Calculated properties

| formula | symmetry | case | functional | remark | result | expt. |
|---|---|---|---|---|---|---|
| Ag3CuNi2Sn2 | Amm2 | - | DFT-PBEsol | - | V/N 15.6 Å³/atom | - |
| ordered In0.75Ga0.25Se | P3m1 | - | r2SCAN+D4 | - | computed VBM–CBM gap 0.74 eV | - |
| S4 Sn1 V1 | P3m1 | (0001) biaxial strain, ε∥ = -2.25%, ε⊥ = 0 | PBE+D3(BJ) | - | highest spin magnetic moment among all atomic sites 1.073 Bohr magnetons; energy relative to the unstrained structure 11.92 meV atom⁻¹; average in-plane stress (σxx + σyy)/2 (tensile > 0) -4.346 GPa | - |
| Al1 In3 N6 Sc2 | C2/m | +3.38% shear, axes [100] and [010] | DFT-r2SCAN | - | me* 0.23 m₀ | - |
| Al1 C3 Nb4 | P6_3/mmc | - | DFT-r2SCAN | - | lattice parameter a 3.142 Å; lattice constant c 24.26 Å; D_calc 6.962 g/cm3; avg. NN distance rNN 2.282 Å | a = 3.123, c = 24.109 Å (413 MAX phase), density 7.06 g/cm³ (theoretical density from lattice parameters) |
| ordered GeSe0.5Te0.5 | Cm | (010) plane strained biaxially by +2% | GW (G0W0 from PBE) | - | computed VBM–CBM gap 0.54 eV | - |
| Mo1 S1 Se3 V1 | P3m1 | (0001) plane strained biaxially by +2% | r2SCAN+rVV10 | - | density of states within about 0.2 eV of the Fermi energy 0.146 states/eV per atom; spin polarization near the Fermi level 19.86 %; highest spin magnetic moment among all atomic sites 1.142 Bohr magnetons | - |
| aluminum antimonide (AlSb) | R-3m | external pressure of 4 GPa | DFT-r2SCAN | - | D_calc 5.808 g/cm3; relative volume variation -5.842 % | AlSb (cubic, F-43m) at ambient pressure: density 4.26 g/cm³ (298 K) |
| V3 Zn1 | Pmm2 | - | vdW-DF-cx | doubtful | average Fermi velocity 2.355 10⁵ m/s | - |
| h-boron nitride | - | (0001) biaxial strain, ε∥ = +2.4%, ε⊥ = 0 | rVV10 | - | avg. NN distance rNN 1.489 Å; min. B–1NN distance 1.489 Å; longest B–X distance (X = first-shell neighbor) 1.489 Å | - |
| PtCu3 | Pm-3m | - | MS2 | - | density of states within about 0.2 eV of the Fermi energy 0.493 states/eV per atom | - |
| ordered PbS0.5Se0.5 | R-3m | external pressure of 2 GPa | PBE+SOC | doubtful: the gap is so narrow that the bands may be crossed or inverted | computed direct band gap 0.034 eV | PbS0.5Se0.5 (alloy, Fm-3m) at ambient pressure: band gap 0.33 eV (300 K) |
| Mo1 Re1 S4 | - | freestanding sheet, uniaxial ΔL/L0 = +0.5% along the in-plane direction orthogonal to a shortest lattice vector | PBE+SOC | - | density of states within about 0.2 eV of the Fermi energy 0.551 states/eV per atom | - |
| Hf1 O4 W1 | Cmmm | - | PET-OMAD-S (machine-learned potential) | - | minimum optical phonon frequency ω_min at the Γ point (imaginary modes negative) -62.37 cm⁻¹ | - |
| Au1 In1 Sb2 | P3m1 | - | SCAN | doubtful: it includes the strain energy of another functional's geometry | formation energy per atom -0.03 eV/atom | - |
| ordered Hf0.25Zr0.75C | Pm-3m | (110) plane strained biaxially by +2.4% | DFT-r2SCAN | - | density of states within about 0.2 eV of the Fermi energy 0.124 states/eV per atom; energy relative to the unstrained structure 23.41 meV atom⁻¹; average in-plane stress (σxx + σyy)/2 (tensile > 0) 11.64 GPa | - |
| Al1 Tc2 | I4/mmm | -1.5% axial strain in the [001] direction | DFT-r2SCAN | without LO-TO splitting | highest-frequency Γ mode without LO–TO splitting 354 cm⁻¹ | - |
| ordered Na0.25Li0.75VO3 | C2 | - | PBE+U | - | V/N 16.9 Å³/atom | - |
| BeCe2As2Te | P-6m2 | at 4.5 GPa | DFT-PBEsol | - | net magnetization 0.31 Bohr magnetons per atom | - |
| As1 Ca6 Cl6 P1 | P4/mmm | - | HSE06@PBE | - | computed VBM–CBM gap 2.93 eV | - |
| Cu2 In1 O4 Sc1 | P-3m1 | - | DFT-PBE | - | minimum optical phonon frequency ω_min at the Γ point (imaginary modes negative) 43.78 cm⁻¹ | - |
| PbO | - | sheet, +1% biaxial strain in its plane | MACE-MPA-0 (machine-learned potential) | - | energy relative to the unstrained structure 1.242 meV atom⁻¹; mean in-plane 2D stress (positive = tensile) 0.452 N/m | - |
| Bi2 O6 Ti1 Zn1 | P4mm | - | WC | doubtful: it includes the strain energy of another functional's geometry | formation energy per atom -1.81 eV/atom | - |
| ordered Na0.5Li0.5Se | P3m1 | P3m1 atomic arrangement with 25% mixed pairs | PBE+D3(BJ) | doubtful: it includes the strain energy of another functional's geometry | total energy with respect to the P3m1 configuration with 50% unlike-atom pairs 1.399 meV atom⁻¹ | - |